DFT results

akimotoite (magnesium metasilicate), (112̄0) face, 9.6 Å slab by HSE06@PBE => conduction band minimum below the vacuum level 2.78 eV
ordered W₀.₅Mo₀.₅Si₂ (Cmmm, orthorhombic), (100) face, 6.8 Å slab by r2SCAN meta-GGA => average DOS within approximately ±0.2 eV of the Fermi level 0.567 states/eV per atom
rhombohedral perovskite caesium germanium bromide, (112̄0) face, 12.0 Å slab by PBE0@PBE => ionization potential (IP) 6.54 eV
zinc-blende aluminum arsenide by GGA-PBE => atomic volume 23.5 Å^3/atom [observed: volume = 22.67 Å³/atom (diffraction)]
2H-tin(IV) sulfide (P3̄m1, trigonal), sheet, 4-layer-thick film by PBE+D3(BJ) => cleaving energy 0.34 J m⁻²
Au2O3 (Fdd2) by GGA-PBEsol => computed smallest direct gap 1.101 eV
Mg2Fe2Cl2I5Br, sheet by LAK => ionization potential (IP) 5.35 eV
MoNbS₄ (P6̄m2, hexagonal), neutral Moᵢ defect, 24-site supercell by DFT-LDA => average DOS within approximately ±0.4 eV of the Fermi level 0.361 states/eV per atom
HfTiAs2Br2 (Pm), sheet, 1 layer by HSEsol (remark: doubtful) => ionization potential (IP) 5.44 eV
ordered Cd₀.₅Zn₀.₅Se (P3m1, trigonal), (112̄0) face, 8.3 Å slab by HSE06@PBE => computed smallest direct gap 2.662 eV [observed: bulk Cd0.5Zn0.5Se (alloy, F-43m): band gap = 2.1 eV (experimental value quoted from Adachi's 2009 compilation)]
3R-molybdenum ditelluride, neutral V_Te defect (site 1 of 2), 36-site supercell by r²SCAN+rVV10 => average nearest-neighbor outward relaxation at the defect site -0.067 Å, largest atomic shift in the host crystal 0.160 Å
CsCNS (Pnma), (100) surface, 12.3 Å film by PET-OMAD-S (machine-learned potential) => surface formation energy 0.10 J m⁻²
Al2AsP (P-4m2) by PBE+D3(BJ) => ΔH_mix relative to AlP (F4̄3m) and AlAs (F4̄3m) 8.382 meV atom⁻¹
TaNb₂C₃ (I4/mmm, tetragonal), (001) face, 20.0 Å slab by GGA-PBEsol => average nearest-neighbor distance ⟨d_NN⟩ 2.180 Å, film thickness t from the outermost nuclear positions 17.84 Å, minimum atomic pair distance r_min 2.071 Å
ZrGa3 (I4/mmm), Nb substituting for Zr, 1 in 9 by GGA-PBEsol => energy of substitution 0.69 eV
AuIn₂Sb₂ (P1̄, triclinic), neutral Sb_Au defect, 30-atom supercell, elemental reference states by PET-MAD-S 1.6 (machine-learned potential) => formation enthalpy 0.86 eV
AuCuSb₂ (P3̄m1, trigonal), (101̄0) face, 3.8 Å slab by GGA-PBEsol => workfunction 4.19 eV
V₂MnFe (P4/mmm, tetragonal), neutral Fe_Mn defect, 32-site supercell by r2SCAN meta-GGA (remark: doubtful) => average DOS within approximately ±0.4 eV of the Fermi level 0.760 states/eV per atom, spin polarisation in the vicinity of the Fermi level 22.62 %, net spin magnetisation per cell 8.21 μB, max. atomic spin moment m_s 2.295 μB
Sc₂Al (P6₃/mmc, hexagonal) by GGA-PBE => lattice parameter along the a axis 4.900 Å, cell length c 6.162 Å, calculated density 3.030 g/cc, average nearest-neighbor distance ⟨d_NN⟩ 2.913 Å, minimum atomic pair distance r_min 2.829 Å [observed: a = 4.888, c = 6.166 Å (Ni2In type, powder, X-ray diffraction)]
Au₉HgSn₂ (C2, monoclinic) by PBE+D3(BJ) (remark: doubtful: it includes the strain energy of another functional's geometry) => enthalpy of formation 0.00 eV/atom
CrAsS₄, sheet by HSE06 hybrid DFT (remark: not the ground state) => conduction band minimum below the vacuum level 5.16 eV
strontium gallium tantalate (Sr₂GaTaO₆) (I4/m, tetragonal) by HSE03 => computed band gap E_g 5.43 eV
body-centered cubic tungsten, (110) face, 11.2 Å slab by GGA-PBEsol => average nearest-neighbor distance ⟨d_NN⟩ 2.681 Å, film thickness t from the outermost nuclear positions 8.774 Å, minimum atomic pair distance r_min 2.668 Å
Ba₂SrSi₆ (C2/m, monoclinic), (010) face, 4.0 Å slab by DFT-LDA => workfunction 3.34 eV
Co₄NiSi₁₀ (C2/m, monoclinic), neutral Ni_Si defect (site 1 of 5), 45-atom supercell, elemental reference states by DFT-LDA => formation enthalpy 1.29 eV
Li₂BaSi (Pmmn, orthorhombic) by GGA-PBE => average DOS within approximately ±0.4 eV of the Fermi level 0.199 states/eV per atom
fcc metallic rhodium, (311) face, 9.1 Å slab by BLYP => workfunction 4.40 eV [observed: Rh (Fm-3m): work function = 4.98 eV (thermionic emission)]
magnesia (MgO), (001) film, thickness of about 8 Å, with substitution of the outermost Mg by Cd by DFT-LDA (remark: doubtful) => computed smallest direct gap 1.635 eV
Al3InGa4Sb8 (P1) by r2SCAN meta-GGA => electron band mass 0.07 m_e
orthorhombic PtSi (Pnma), (100) surface, 8.4 Å film by GGA-PBE (remark: doubtful: it includes the strain energy of another functional's geometry) => surface formation energy 1.51 J m⁻²
YAl₂N₃ (P3̄m1, trigonal), (101̄0) face, 5.4 Å slab by GGA-PBEsol => workfunction 4.68 eV
HgMg₃S₂Te₂ (P3m1, trigonal), (112̄0) face, 6.5 Å slab by GGA-PBEsol => surface formation energy 0.33 J m⁻²